Calculated properties

Q: What does DFT-PBE give for Zn substituting for In in In4Sb3P (space group P-43m) (6.25% Zn)?
A: The lattice constant a is 6.434 Å, the average nearest-neighbor distance at the 4-coordinate dopant site is 2.626 Å and the per-atom volume change ΔV/V_0 is -1.734 %.

Q: What does DFT-PBE give for Ga_Ge in diamond-cubic germanium (space group Fd-3m) (1 out of 32)?
A: The lattice constant a is 5.768 Å, the average nearest-neighbor distance at the 4-coordinate dopant site is 2.480 Å and the per-atom volume change ΔV/V_0 is 0.041 %.

Task: estimate the DFT-PBEsol result for O_N in molybdenum mononitride (space group P63/mmc) (1 out of 16).
Answer: substitutional energy -0.35 eV

Q: What does DFT-r2SCAN give for the NiZnAl4 (100) surface (space group I422) (6.0 Å thick film)?
A: The average nearest-neighbor distance is 2.389 Å, the height difference between the highest and lowest nuclei in the film is 4.712 Å and the smallest interatomic separation is 2.365 Å.

Q: What does optB86b-vdW give for a neutral Te vacancy (6-fold site) in GeSb2Se2Te2 (space group R3m) (28-atom cell)?
A: The calculated E_LUMO − E_HOMO is 0.021 eV.

Task: estimate the DFT-PBE result for Sb4S3Te3 (space group C2/m).
Answer: harmonic average of the effective mass of holes over crystal directions 0.354 m₀

Task: estimate the DFT-r2SCAN result for Cu3TaSeS3 (space group R3m).
Answer: static dielectric constant ε_0 6.3

Q: What does DFT-PBE give for neutral Cr_Mo (site 2 of 2) in Mo3CrN4 (space group P-6m2) (relative to the pure elements, supercell of 32 atoms) (remark: doubtful)?
A: The E_form is -0.02 eV.

Q: What does MACE-MPA-0 (machine-learned potential) give for tribarium silicate (space group I4/mcm)?
A: The enthalpy of formation is -3.00 eV/atom.

Q: What does DFT-r2SCAN give for the In2AlNAs2 (100) surface (space group Imm2) (3.8 Å thick film) (remark: doubtful: it includes the strain energy of another functional's geometry)?
A: The E_surf is 0.46 J m⁻².

Task: estimate the vdW-DF-cx result for neutral V_Te (site 1 of 2) in In4Te2SeS (space group P3m1) (32-atom supercell).
Answer: calculated largest spacing between adjacent energy levels near the Fermi level 0.267 eV and calculated E_LUMO − E_HOMO 0.267 eV

Q: What does RPBE give for neutral V_As in LiMnAs (space group P4/nmm) (relative to the pure elements, supercell of 24 atoms) (remark: not the ground state; doubtful: it includes the strain energy of another functional's geometry)?
A: The E_form is 2.37 eV.

Task: estimate the RPBE result for Li2TaNbO6 (space group R-3) (remark: doubtful).
Answer: harmonic average of the effective mass of holes over crystal directions 1.843 m₀

Q: What does LDA+U give for manganese metatitanate-II?
A: The highest spin magnetic moment among all atomic sites is 4.470 Bohr magnetons.
Experimentally, it has an ordered moment of 3.9 μB (for Mn, 2 K, neutron diffraction).

Q: What does revPBE give for Sn_Ta in HfTaSi (space group Fmmm) (1 out of 12)?
A: The DOS near E_F (about ±0.4 eV) is 0.520 states/eV per atom.

Q: What does DFT-PBEsol give for MgHg2S2Se (space group P3m1)?
A: The V/N is 25.6 Å³/atom.

Q: What does rSCAN give for a sheet of rhombohedral Bi2Se3 (space group R-3m) (3 layers)?
A: The E_vac − E_VBM is 5.82 eV.

Task: estimate the PET-OMAD-S (machine-learned potential) result for neutral V_Al (site 7 of 8) in GaAl11 (space group Amm2) (36-atom cell, Ga-rich growth conditions).
Answer: E_form 0.62 eV

Task: estimate the DFT (LDA) result for Mg3ZnS3Te (space group Amm2).
Answer: electron effective mass m* 0.20 m₀

Q: What does r²SCAN+rVV10 give for a freestanding sheet of rhombohedral chromic bromide (1 monolayer)?
A: The E_vac − E_CBM is 4.81 eV.

Task: estimate the DFT-r2SCAN result for BaCoMnGe2 (space group Fdd2).
Answer: DOS near E_F (about ±0.2 eV) 0.629 states/eV per atom, spin polarisation of the electronic states near the Fermi level 4.16 % and highest spin magnetic moment among all atomic sites 3.448 Bohr magnetons

Task: estimate the DFT-r2SCAN result for TaNb2Co8Ni (space group Pmm2).
Answer: highest spin magnetic moment among all atomic sites 1.025 Bohr magnetons

Task: estimate the PBE+D3(BJ) result for Ga4TeSe3 (space group P3m1).
Answer: enthalpy of formation -0.47 eV/atom

Q: What does PBE0 give for InGaMgO4 (space group R3m)?
A: The calculated band gap is 4.42 eV.

Q: What does PET-MAD-S 1.6 (machine-learned potential) give for Hf3Zr2N5 (space group C2/m) (remark: without LO-TO splitting)?
A: The maximum zone-center phonon frequency (no LO-TO splitting) is 507 cm⁻¹.

Task: estimate the PBE0 result for AlIn5P3As3 (space group Pm) (remark: doubtful: it includes the strain energy of another functional's geometry).
Answer: ΔE_mix vs. Pm In2PAs and Pm Al2PAs 7.669 meV atom⁻¹

Q: What does SevenNet-l3i5 (machine-learned potential) give for Mg4ZnO5 (space group Immm)?
A: The enthalpy of formation is -2.42 eV/atom.

Q: What does DFT-PBE give for the PbSi2C3 (100) surface (space group Imm2) (8.2 Å thick film)?
A: The average nearest-neighbor distance is 1.913 Å, the height difference between the highest and lowest nuclei in the film is 6.806 Å and the smallest interatomic separation is 1.785 Å.

Q: What does DFT-PBE give for the (10-11) surface of Sn4As3 (space group R-3m) (7.0 Å film) (remark: doubtful)?
A: The DOS near E_F (about ±0.2 eV) is 0.317 states/eV per atom.

Task: estimate the DFT-PBE result for the ditantalum pentoxide (010) surface (space group Cmmm) (13.1 Å thick film).
Answer: E_surf 0.61 J m⁻²

Q: What does DFT-PBEsol give for LuOs2Si2 (space group I4/mmm)?
A: The enthalpy of formation is -0.70 eV/atom.

Task: estimate the PET-OMat-S (machine-learned potential) result for neutral v_Mo (site 1 of 2) in VMo3N4 (space group P-3m1) (relative to the pure elements, supercell of 32 atoms).
Answer: E_form 1.20 eV